compound; space group; theory; remark; bulk modulus [GPa]; lab value
tetragonal Zn₂HgCdSe₄; P4̄2m, no. 111; Stillinger-Weber (force field); -; 59; -
monoclinic AlGaInSb₃; Cc, no. 9; GGA-PBEsol; -; 49; -
hexagonal AgPtMg₄Ge₂; P6̄m2, no. 187; PET-OMat-S (machine-learned potential); -; 69; -
cubic CuPd₃; Pm3̄m, no. 221; GGA-PBEsol; -; 196; -
rhombohedral ZnZr₂N; R3̄m, no. 166; HSE; -; 133; -
As2TeSeCl2; P-1; PET-OMat-S+D3(BJ) (machine-learned potential); -; 23; -
orthorhombic SnCuAu; Imm2, no. 44; GGA-PBEsol; -; 87; -
monoclinic In₃AlP₃Bi; Cm, no. 8; PET-OMat-S+D3(BJ) (machine-learned potential); -; 56; -
rhombohedral AgAuF₆; R3̄, no. 148; GGA-PBEsol; -; 15; -
calcite-type InBO3; R-3c; GGA-PBEsol; -; 166; bulk modulus 158 GPa (synchrotron powder XRD in a diamond anvil cell at room temperature)
Nb3Bi; Pm-3n; PET-OMAD-S (machine-learned potential); -; 160; -
hexagonal CdKSb; P6₃/mmc, no. 194; GGA-PBEsol; -; 24; -
orthorhombic ordered Ga₀.₄Al₀.₆As; Imm2, no. 44; r²SCAN; -; 75; -
Pd2AuZn3; P4/mmm; HSE; -; 136; -
ScAgSnS3; Cmc21; SevenNet-0+D3(BJ) (machine-learned potential); doubtful; 41; -
monoclinic PbSnSi₂O₈; C2/m, no. 12; GGA-PBEsol; -; 222; -